Computed values

Calculations on Fe2Co3Au3 (P4mm) with EAM (force field) (remark: doubtful: it relaxed to a cell whose proportions differ from the given one's by over 8%) yield an atomic volume of 13.3 Å³ per atom. Calculations on Hg2AsI (R3m) with PET-MAD-S 1.6 (machine-learned potential) yield an atomic volume of 34.3 Å³ per atom. As measured, unstrained SrAu2 (Imma) has a volume of 24.15 Å³/atom (diffraction). With DFT-r2SCAN, we obtain for SrAu2 (P6/mmm) (-1% biaxial strain in the (0001) plane) an atomic volume of 25.3 Å³ per atom. Calculations on Li3OCl (Pm-3m) (+0.75% (111) biaxial strain) with PET-OMAD-S+D3(BJ) (machine-learned potential) yield an atomic volume of 10.9 Å³ per atom. With DFT-r2SCAN, we obtain for Y3Ag2AuMg3 (Amm2) an atomic volume of 23.1 Å³ per atom. Calculations on MgCu2O4 (I41/a) (at 6 GPa) with SevenNet-l3i5 (machine-learned potential) yield an atomic volume of 9.6 Å³ per atom. With PBE+D3(BJ), we obtain for Zr2TiSnTe8 (P2/m) (uniaxial [100] strain of +1%) an atomic volume of 28.9 Å³ per atom. Calculations on TiSnS3Se (P3m1) with PBE+D3(BJ) yield an atomic volume of 21.1 Å³ per atom. Calculations on Ni2In5 (I4/mmm) (at 8 GPa) with MACE-MPA-0 (machine-learned potential) yield an atomic volume of 18.5 Å³ per atom. As measured, HfSiS (P4/nmm) has a volume of 16.52 Å³/atom (diffraction). With DFT-PBEsol, we obtain for HfSiS (P4/nmm) an atomic volume of 16.2 Å³ per atom. Calculations on NbMoReWS8 (Pmm2) (+1% (010) biaxial strain) with DFT (LDA) yield an atomic volume of 17.1 Å³ per atom. With DFT-PBE, we obtain for PtNi3Ti2Si2 (Pm) an atomic volume of 13.2 Å³ per atom. With DFT-PBE, we obtain for Ru3Al (Immm) an atomic volume of 13.8 Å³ per atom. Calculations on orthorhombic ZnSiN2 (+2% (010) biaxial strain) with PET-MAD-S 1.6 (machine-learned potential) yield an atomic volume of 10.6 Å³ per atom. With DFT (LDA), we obtain for InNa3Se2 (Pmmm) (at 0.5 GPa) (remark: doubtful: the k-mesh, or the interpolation on it, may be too coarse) an atomic volume of 28.5 Å³ per atom. Calculations on ReMoS2Te2 (P3m1) with PBE+D3(BJ) yield an atomic volume of 19.9 Å³ per atom. Calculations on InGaAl2P4 (Pm) with DFT-PBE yield an atomic volume of 22.1 Å³ per atom. Calculations on Ca6N2PSb (P4/mmm) with DFT-PBEsol yield an atomic volume of 21.3 Å³ per atom. Measurements on CuInO2 (R-3m) find a volume of 13.60 Å³/atom (diffraction). With MACE-MPA-0 (machine-learned potential), we obtain for 2H-CuInO2 (P63/mmc) an atomic volume of 14.4 Å³ per atom. With DFT-PBEsol, we obtain for Al6P5As (P3m1) an atomic volume of 20.9 Å³ per atom. With GFN1-xTB (tight binding), we obtain for Co3NiSi4 (R3) (+1% (11-20) biaxial strain) an atomic volume of 11.8 Å³ per atom. Calculations on ordered Zr0.5Ti0.5O2 (P-4m2) (pressurized to 5 GPa) with rigid-ion Morse (force field) yield an atomic volume of 10.8 Å³ per atom. Calculations on Ru4Ir (P-3m1) with PET-OMat-S (machine-learned potential) yield an atomic volume of 13.9 Å³ per atom. Experiment gives CO2 (Pa-3) a volume of 14.82 Å³/atom (150 K, diffraction). Calculations on CO2 (P3121) with DFT-PBE yield an atomic volume of 7.3 Å³ per atom. With SevenNet-l3i5 (machine-learned potential), we obtain for RhCo4Al7 (Pmmm) an atomic volume of 15.0 Å³ per atom. With DFT-r2SCAN, we obtain for VNbCO (R3m) an atomic volume of 10.5 Å³ per atom. With DFT (LDA), we obtain for Al2PAs (P3m1) (-1% biaxial strain in the (0001) plane) an atomic volume of 20.8 Å³ per atom. Calculations on Au3Sb2Sn (Cmmm) with AM05 yield an atomic volume of 22.0 Å³ per atom. With DFT-r2SCAN, we obtain for GaInBN3 (P3m1) an atomic volume of 10.9 Å³ per atom. In experiments on GaN (P63mc) at ambient pressure, the volume is 11.52 Å³/atom (diffraction). Calculations on β-GaN (pressurized to 1.5 GPa) with GFN1-xTB (tight binding) yield an atomic volume of 12.7 Å³ per atom. With Tersoff (force field), we obtain for ordered Si0.5Ge0.5 (Cc) (-1% (010) biaxial strain) an atomic volume of 21.0 Å³ per atom. With DFT-PBEsol, we obtain for Ni3Ag3Sn2 (Pm) an atomic volume of 15.4 Å³ per atom.